Computed values

Calculations on Nb1 O6 Sr2 V1 (space group I4/m) with r2SCAN+U yield a mean atomic volume of 12.4 Å3/atom. Calculations on MoS2 (space group Cm) with GGA-PBE yield a net spin moment of 0.00 μ_B/atom. Calculations on B2 Co1 W2 (space group P4/mbm) with r²SCAN yield a compression modulus of 352 GPa. Calculations on Pd3ScO4 (space group Pm-3n) with r²SCAN yield a net spin moment of 0.00 μ_B/atom. With HSE, we obtain for Be1 F1 Li1 O4 S1 (space group C222_1) an E_form of -2.21 eV atom⁻¹. With HSE, we obtain for Ba3 Be1 S4 (space group I-43m) a calculated min. direct gap of 3.21 eV, a mass per unit volume of 4.41 g/cm^3 and a formation energy ΔEcp relative to the most competing phases of 248 meV/atom. Calculations on Au5 Tm2 (space group C2/m) with GGA-PBE yield an elastic shear modulus of 31.5 GPa and a Young's modulus of 86 GPa. Calculations on Ag2 Ge1 Ra1 S4 (space group I-42m) with a fit to the RPA's screening (on r2SCAN's bands) yield an inverse screening length of 1.27 Å⁻¹. Calculations on Ir1 Li4 O4 (space group Pmmm) with HSE yield a mean atomic volume of 10.6 Å3/atom. Calculations on K2 Li1 P2 Y1 (space group Ibam) with HSEsol yield a calculated min. direct gap of 1.95 eV, a mass per unit volume of 2.40 g/cm^3 and a formation energy ΔEcp relative to the most competing phases of 51 meV/atom. With r²SCAN, we obtain for As3 Ba2 Bi1 Zn4 (space group P2_1/m) a net spin moment of 0.00 μ_B/atom. Calculations on KPdCrF6 (space group P42/mmc) with r2SCAN+U yield a net spin moment of 0.56 μ_B/atom. With r2SCAN+rVV10, we obtain for Hf1 O2 S2 Zr1 (space group R-3m) a mass per unit volume of 6.10 g/cm^3, a formation energy ΔEcp relative to the most competing phases of 72 meV/atom and a cohesive energy Ec of 6.86 eV atom⁻¹. Calculations on In1 Mn1 Y1 (space group P-62m) with r²SCAN yield a mass per unit volume of 6.06 g/cm^3, a formation energy ΔEcp relative to the most competing phases of 17 meV/atom, a cohesive energy Ec of 3.65 eV atom⁻¹ and a DOS at the Fermi level of 0.21 per eV per atom. With HSE, we obtain for Cs1 F1 Hg1 O1 (space group P2_1/m) a calculated min. direct gap of 3.99 eV, a mass per unit volume of 5.23 g/cm^3 and a formation energy ΔEcp relative to the most competing phases of 70 meV/atom. With r²SCAN, we obtain for Co1 Ga4 Lu1 Zn1 (space group Cmmm) a mass per unit volume of 8.43 g/cm^3, a formation energy ΔEcp relative to the most competing phases of 12 meV/atom, a cohesive energy Ec of 3.52 eV atom⁻¹ and a DOS at the Fermi level of 0.32 per eV per atom. With r²SCAN, we obtain for Cu1 S1 Tl1 (space group Pnma) a mean atomic volume of 21.4 Å3/atom. Calculations on Eu2 Li1 N2 Rh1 (space group Pmmm) with r2SCAN+U yield a valence energy difference E(3+) − E(2+) of 0.15 eV per ion and a divalent-to-trivalent volume collapse of 8.9 %. Calculations on Ir3 Si2 Sr1 (space group P6/mmm) with the learned potential PET-MAD yield an energy of the lowest-lying other polymorph found by crystal structure prediction with respect to the given structure of 150 meV/atom. Calculations on Cl3 Rb1 V1 (space group P6_3/mmc) with GGA-PBE yield a maximum atomic magnetic moment μ_max of 2.25 μ_B, a magnetic polarization J of 0.00 T and a FM stabilisation energy against the most favourable competing order of -208 meV per magnetic atom. In the lab, it shows an ordered moment of 2.31 μB (for V, extrapolated to 0 K, by neutron scattering). Calculations on thulium sesquitelluride (space group Fddd) with r2SCAN+rVV10 yield an E_form of -1.64 eV atom⁻¹. Calculations on trinickel silicide (space group I4/mmm) with r²SCAN yield an elastic shear modulus of 86 GPa and a Young's modulus of 230 GPa. Experiment gives Ni3Si (Pm-3m) a Young's modulus of 139.3 GPa. With r2SCAN+rVV10, we obtain for Ca1 O21 Pb6 Ti7 (space group P4mm) a net spin moment of 0.00 μ_B/atom. With r²SCAN, we obtain for Co1 Ga2 (space group P4/mmm) (remark: the magnetic order is undecided) a maximum atomic magnetic moment μ_max of 0.38 μ_B, a magnetic polarization J of 0.00 T, a magnitude of the spin polarisation P at the Fermi energy of 0.0 % and a FM stabilisation energy against the most favourable competing order of -1 meV per magnetic atom. With r2SCAN+rVV10, we obtain for BiThTe (space group P4/nmm) a calculated band gap of 0.00 eV. Calculations on Os4Al5 (space group I4/mmm) with r²SCAN yield a mean atomic volume of 14.1 Å3/atom. With HSE, we obtain for As1 Cu3 S4 (space group I-42m) a calculated min. direct gap of 0.90 eV. Experiment gives it a band gap of 1.2 eV. With diffusion Monte Carlo on cohesion (with LDA's fixed nodes, against r2SCAN+rVV10), we obtain for B4C (space group Cm) a diffusion Monte Carlo correction to the cohesive energy of -0.21 eV atom⁻¹. With r²SCAN, we obtain for As1 Cr1 Fe2 (space group Cmcm) a net spin moment of 0.00 μ_B/atom. Calculations on Sr2Co2O5 (space group Pmc21) with r2SCAN+U+rVV10 yield a calculated min. direct gap of 1.41 eV. Calculations on Li2 Mn2 O1 Se2 (space group I4/mmm) with r²SCAN yield a maximum atomic magnetic moment μ_max of 3.93 μ_B, a magnetic polarization J of 0.00 T and a FM stabilisation energy against the most favourable competing order of -149 meV per magnetic atom. With r2SCAN+U, we obtain for Cs3Mo2Cl9 (space group R3m) a mass per unit volume of 3.48 g/cm^3.